First-principles data

Within DFT (PBEsol), B7P2As3Sb2 (space group R3m) (remark: without LO-TO splitting) is found to have a top zone-centre optical mode of 779 1/cm.

Ruddlesden-Popper Sr2TiO4 ((110) plane strained biaxially by +1.5%) was studied in rigid-ion Morse (force field) (remark: without LO-TO splitting), where its top zone-centre optical mode equals 693 1/cm. Experimentally, unstrained Sr2TiO4 (I4/mmm) has a highest zone-centre phonon of 578 cm⁻¹ (powder, Raman).

Pt2MgGa (space group P4/mmm) was studied in DFT (PBEsol) (remark: without LO-TO splitting), where its top zone-centre optical mode equals 287 1/cm.

Within optPBE-vdW, GaCl2I (space group C2/m) (under an applied pressure of 6 GPa) (remark: without LO-TO splitting) is found to have a top zone-centre optical mode of 405 1/cm.

Within SevenNet-l3i5+D3(BJ) (machine-learned potential), Ruddlesden-Popper Ba2ZrO4 (remark: without LO-TO splitting) is found to have a top zone-centre optical mode of 524 1/cm.

Within r2SCAN meta-GGA, SrAgSi3 (space group I4mm) (+2.4% biaxial strain in (110), no Poisson relaxation) (remark: without LO-TO splitting) is found to have a top zone-centre optical mode of 334 1/cm.

LuOs2Al2B (space group P4/mmm) was studied in PET-OMat-S (machine-learned potential) (remark: without LO-TO splitting), where its top zone-centre optical mode equals 643 1/cm.

Within HISS, LaNi4Cu (space group F-43m) (remark: without LO-TO splitting) is found to have a top zone-centre optical mode of 299 1/cm.

Within DFT (PBEsol), Pb4SSe3 (space group R-3m) (remark: without LO-TO splitting) is found to have a top zone-centre optical mode of 203 1/cm.

Within PET-OMAD-S (machine-learned potential), InB2N2P (space group I-4m2) (remark: without LO-TO splitting) is found to have a top zone-centre optical mode of 810 1/cm.

Within r2SCAN meta-GGA, NiAuIn4 (space group P4/mmm) (remark: without LO-TO splitting) is found to have a top zone-centre optical mode of 184 1/cm.

Within r2SCAN meta-GGA, LaBiO2Te (space group I4mm) (on the lattice of LaYO2Te) (remark: without LO-TO splitting) is found to have a top zone-centre optical mode of 421 1/cm.